According to DFT (r2SCAN), MgZnO2 (P-4m2) has a calculated widest gap near the Fermi level of 2.602 eV and a calculated gap between filled and empty levels of 2.602 eV. As measured, Mg0.5Zn0.5O (alloy) has a band gap of 4.5 eV (film, metastable solid solution).
According to r²SCAN+rVV10, the H_i× defect in Hf8C5 (#166) (26-atom host supercell, C-rich regime) (remark: doubtful: it includes the strain energy of another functional's geometry) has a defect formation energy of -0.83 eV.
At the MACE-MPA-0+D3(BJ) (machine-learned potential) level, LaGe2TaO8 (I-4m2) shows an energy of formation of -2.52 eV per atom.
According to DFT (r2SCAN), magnesium titanium trioxide (#12) has a lattice constant a of 11.17 Å, a lattice constant b of 2.945 Å and a lattice constant c of 6.560 Å.
At the DFT-PBE level, a neutral Sb vacancy (site 2 of 4) in GaAl5P2Sb4 (Cm) (36-atom cell) (remark: doubtful) shows a net spin moment of the cell of 0.248 μB and a largest spin moment on one atom of 0.059 μB.
According to SevenNet-0 (machine-learned potential), SnGeSi4O12 (C2) has a volume of 14.3 Å³ per atom.
At the PBE0@PBE level, a (100)-oriented surface of silicon(IV) oxide (#141) (7.1 Å thick film) shows a calculated smallest direct gap of 7.187 eV. Measurements on bulk SiO2 (P42/mnm) find an optical gap of 8.75 eV (single crystal, 290 K, optical absorption threshold).
At the DFT-PBE level, Na2ReI6 (#148) (remark: doubtful: it includes the strain energy of another functional's geometry) shows an energy of formation of -0.65 eV per atom.
According to DFT-PBEsol, Mg3ZnSeS3 (#221) has a volume of 17.7 Å³ per atom.
At the GLLB-SC level, gallium monophosphide shows a calculated smallest direct gap of 2.693 eV. As measured, GaP (F-43m) has a smallest direct gap of 2.8 eV.
According to PET-OMat-S (machine-learned potential), C substituting for N (site 3 of 6) in InGaN2 (P3m1) (1 in 18) has a substitution energy of 2.76 eV.
At the SevenNet-l3i5 (machine-learned potential) level, InTaO2S2 (#65) shows a shear modulus (Hill average) of 38.83 GPa, a Young's modulus (Hill average) of 103.2 GPa, a Poisson's ratio (Hill average) of 0.329, a longitudinal speed of sound in a polycrystal of 4.905 km/s, a transverse speed of sound in a polycrystal of 2.475 km/s and an elastic Debye temperature of 320.6 K.
At the DFT-PBEsol level, the (110) surface of L10 AuCu (P4/mmm) (12.0 Å film) shows a calculated band gap of 0.00 eV.
At the DFT-PBEsol level, the Va_P× defect in SrSnP (#129) (simulation box of 24 atoms) (remark: doubtful: the average over energy may be far from the value at the Fermi level itself, and can even change the other way) shows a density of states within about 0.4 eV of the Fermi level of 0.248 states/eV per atom.
At the PET-OMat-S (machine-learned potential) level, Nb2AlN3 (C2/m) shows an energy of formation of -1.02 eV per atom.
At the DFT-PBEsol level, a (110)-oriented surface of ordered Al0.5In0.5N (#123) (8.8 Å thick film) shows a surface energy of 0.74 J/m².
According to DFT-PBE, Li4Zn4AsP3 (P-43m) has a density of 3.881 g/cm³, a mean distance to the nearest neighbour of 2.506 Å, a lattice constant a of 5.805 Å, a mean distance from P to its 8 nearest neighbours of 2.503 Å and a mean distance from As to its 8 nearest neighbours of 2.546 Å.
According to AM05, the Va_S× defect (site 3 of 6) in a sheet of Bi3SbS6 (simulation box of 30 atoms) has a calculated widest gap near the Fermi level of 0.982 eV and a calculated gap between filled and empty levels of 0.982 eV.
At the DFT (LDA) level, the As_Si defect in ThSiS (#139) (1 of 10 replaced) (remark: doubtful: it includes the strain energy of another functional's geometry) shows a substitution energy of -0.81 eV.
According to PBE+D4, a (11-20)-oriented surface of wurtzite indium monophosphide (6.3 Å thick film) has an ionization potential of 5.47 eV. Experimentally, InP (F-43m) has an ionisation energy of 5.7 eV (photoemission threshold).
At the PBE0@PBE level, L-antimony(III) oxide fluoride shows a calculated widest gap near the Fermi level of 4.861 eV and a calculated gap between filled and empty levels of 4.861 eV.
At the DFT-PBE level, the P_C defect in Hf2CH (#166) (1 of 7 replaced) (remark: doubtful: it includes the strain energy of another functional's geometry) shows a substitution energy of 0.57 eV.
At the DFT-PBEsol level, the N_O defect in rutile-type zirconium(IV) oxide (#136) (1 of 16 replaced) (remark: doubtful) shows a largest spin moment on one atom of 0.490 μB.
At the DFT (LDA) level, rock-salt stannous selenide (#225) shows a volume of 25.5 Å³ per atom. When it is measured, the volume is 27.27 Å³/atom (diffraction).
According to DFT (LDA), the Va_Na× defect in NaMnAs (#129) (simulation box of 24 atoms) (remark: doubtful) has a net spin moment of the cell of 0.000 μB and a largest spin moment on one atom of 3.695 μB.
At the DFT-PBEsol level, Nb2WVO8 (Cmm2) (remark: not the ground state) shows a density of states within about 0.4 eV of the Fermi level of 0.385 states/eV per atom, a spin polarisation near the Fermi level of 12.19 % and a largest spin moment on one atom of 1.220 μB.
According to DFT (r2SCAN), KCuH3 (#140) has a lattice constant a of 5.800 Å and a lattice constant c of 6.925 Å.
At the DFT-PBEsol level, the Va_Sn× defect in ordered Si0.5Ge0.375Sn0.125 (#8) (simulation box of 32 atoms) shows a mean outward shift of the defect site's first shell of neighbours of -0.430 Å and a largest shift of a host atom of 0.587 Å.
According to DFT-PBEsol, the (100) surface of SiSn (Pmm2) (6.3 Å film, hydrogen-capped) has an electron affinity of 3.34 eV.
At the PBE+D3(BJ) level, Li2SnN2 (#164) shows a calculated smallest direct gap of 2.307 eV.
According to LAK, W substituting for Nb (site 1 of 2) in NbSiC2 (P3m1) (1 in 8) (remark: doubtful: it includes the strain energy of another functional's geometry) has a substitution energy of 0.69 eV.
At the HSEsol level, ordered Zr0.5Ti0.5O2 (#119) shows a calculated band gap of 3.63 eV. Experiment gives Zr0.5Ti0.5O2 (alloy, Pbcn) a band gap of 3.65 eV (diffuse reflectance at room temperature).